formula  space group  case  functional  result  lab value
Ti9Al2Ni4O25  P21/m  -  DFT-r2SCAN  shear modulus 79 GPa; Young's modulus 207 GPa  -
Al2Hf7C5  R-3m  -  DFT-r2SCAN  net moment 0.0 μB per atom  -
AlZnSbTe  Pmn21  -  DFT-r2SCAN  energy of formation -0.4 eV per atom  -
KBa6Sr8GdO32  P1  -  DFT-r2SCAN  energy of formation -2.0 eV per atom  -
Nb2Ti2Cu3O12  Pn-3  -  r²SCAN+U  energy of formation -2.4 eV per atom  -
AlPO7NH3S  P3  (01-11) face  r²SCAN+rVV10  surface energy 0.7 J/m²  -
MgBe2(PO4)2  P-31c  -  DFT-r2SCAN  energy of formation -2.8 eV per atom  -
CoBiTeO6  P-31c  (0001) face, nonmagnetic calculation  DFT-r2SCAN  surface energy 0.8 J/m²  -
ε1-copper germanide  -  (010) face  DFT-r2SCAN  surface energy 1.1 J/m²  -
W6Zn10Mg10ON24Te  P3  -  DFT-r2SCAN  density 6.13 g/cm³; energy above competing phases 48 meV/atom; cohesive energy 4.62 eV/atom  -
Pd7Lu  Fm-3m  elements: metals  DFT-r2SCAN  energy of the cheapest swap of two unlike atoms 0.25 eV  -
Ir3SrTe6  P-31m  -  DFT-r2SCAN  shear modulus 13 GPa; Young's modulus 34 GPa  -
Zn4Au  I4/m  -  r²SCAN+rVV10  energy of formation -0.1 eV per atom  -
PdRb8I6  Pm-3m  -  DFT-HSE06  calculated least direct gap 1.71 eV; calculated band gap with spin-orbit coupling 1.23 eV  -
GaTi2GeC  Pnma  (011) face  DFT-r2SCAN  work function 4.0 eV  -
ullmannite-type IrSbSe  P213  -  r²SCAN+rVV10  density 10.92 g/cm³; energy above competing phases -129 meV/atom; cohesive energy 4.92 eV/atom  density = 11.04 g/cm³ (pyrite type, 298 K, ordered, X-ray density)
IrCr3Cd2S8  Pmma  -  DFT-r2SCAN  density 5.09 g/cm³; energy above competing phases 7 meV/atom; cohesive energy 4.00 eV/atom  -
Ga2CdGeAs4  I-42m  -  DFT-r2SCAN  net moment 0.0 μB per atom  -
SnAl3ZnP5  P1  -  DFT-r2SCAN  bulk modulus 83 GPa  -
β-BiKSe2  -  -  G0W0 with spin-orbit coupling  calculated band gap 1.4 eV  band gap = 1.09 eV (powder, diffuse reflectance)
WTi7N8  Fm-3m  (100) face  DFT-r2SCAN  surface energy 1.4 J/m²  -
brownmillerite Sr2In2O5  Ima2  -  DFT-HSE06  calculated band gap 2.3 eV  -
CdSn23O36  P1  -  rev-vdW-DF2  volume 17 Å³ per atom  -
Mn2Sb (dimanganese antimonide)  F-43m  -  DFT-r2SCAN  net moment 0.3 μB per atom  Mn2Sb (P4/nmm): saturation moment per atom = 0.624 μB
ZnLi2Se2  Pmn21  (122) face  r²SCAN+rVV10  surface energy 0.5 J/m²  -
Na3LaO6  P213  -  DFT-r2SCAN  density 4.04 g/cm³; energy above competing phases 57 meV/atom; cohesive energy 4.04 eV/atom  -
sinhalite (AlMgBO4)  -  -  a hybrid's calculation of manganese's light (HSE06 ΔSCF on r²SCAN+U's structure, scaled to measurement)  energy of Mn²⁺'s emission 1.83 eV  -
Co2TcO7H3  P21/m  -  r²SCAN+U+rVV10  calculated band gap 1.7 eV  -
Ta2Ru8Al7Si  Amm2  -  DFT-r2SCAN  volume 14 Å³ per atom  -
LiSbN2  I41/amd  -  r²SCAN+rVV10  density 6.07 g/cm³; energy above competing phases 168 meV/atom; cohesive energy 3.60 eV/atom  -
Sb2SiO5  P21  (001) face  DFT-r2SCAN  ionization potential 5.8 eV  -
Zn3Cu2Ni2Ge  R-3m  -  r²SCAN+rVV10  shear modulus 44 GPa; Young's modulus 121 GPa  -